DFT results

Q: What does HSE06@PBE give for rhombohedral CsBiF6 in R-3, no. 148?
A: The theoretical band gap is 5.07 eV.

Q: What does DFT (PBE) give for rhombohedral InAl4P5 in R3m, no. 160 (remark: doubtful: it includes the strain energy of another functional's geometry)?
A: The formation energy is -0.53 eV per atom.

Q: What does Stillinger-Weber (force field) give for ZnCd2Hg3Te6 in P1?
A: The volume is 32.8 Å³ per atom.

Q: What does revPBE give for aluminum-site cadmium (next to 6 Al and 6 Nb) in hexagonal NbMoAlC in P-6m2, no. 187 (doped with 25% cadmium)?
A: The density of states within about 0.4 eV of the Fermi level is 0.540 states/eV per atom.

Task: estimate the rigid-ion Morse (force field) result for monoclinic Mg3Zn2O5 (100) in C2/m, no. 12 (8.6 Å thin film).
Answer: surface energy 2.77 J/m²

Q: What does PET-OMAD-S (machine-learned potential) give for trigonal TaNbN2 in P-3m1, no. 164?
A: The lowest optical phonon at the zone centre (negative if imaginary) is 148.3 cm⁻¹.

Task: estimate the DFT (PBE) result for orthorhombic Fe2Co2Ni in Imm2, no. 44.
Answer: density 8.513 g/cm³, mean distance to the nearest neighbour 2.494 Å, lattice constant a 2.527 Å, lattice constant b 3.466 Å, lattice constant c 12.84 Å and mean distance from Ni to its 12 nearest neighbours 2.511 Å

Task: estimate the DFT (PBE) result for a freestanding sheet of ZrSSe.
Answer: electron affinity 5.16 eV

Task: estimate the MACE-MPA-0 (machine-learned potential) result for tetragonal LaSc in P4/mmm, no. 123.
Answer: shear modulus (Hill average) 19.42 GPa, Young's modulus (Hill average) 49.25 GPa, Poisson's ratio (Hill average) 0.268, longitudinal speed of sound in a polycrystal 3.523 km/s, transverse speed of sound in a polycrystal 1.982 km/s and elastic Debye temperature 209.3 K

Task: estimate the HSE06@PBE result for sulfur-site phosphorus in a sheet of In6TeSe3S2 (site fraction 1/6) (remark: doubtful).
Answer: electron affinity 5.46 eV

Task: estimate the DFT (PBE) result for silicon-site aluminum in 3C-SiC (site fraction 1/16) (remark: doubtful).
Answer: net spin moment of the cell 0.048 μB and largest spin moment on one atom 0.002 μB

Q: What does PW91 give for hexagonal close-packed Re?
A: The volume is 15.1 Å³ per atom.
Experiment gives it a volume of 14.71 Å³/atom (diffraction).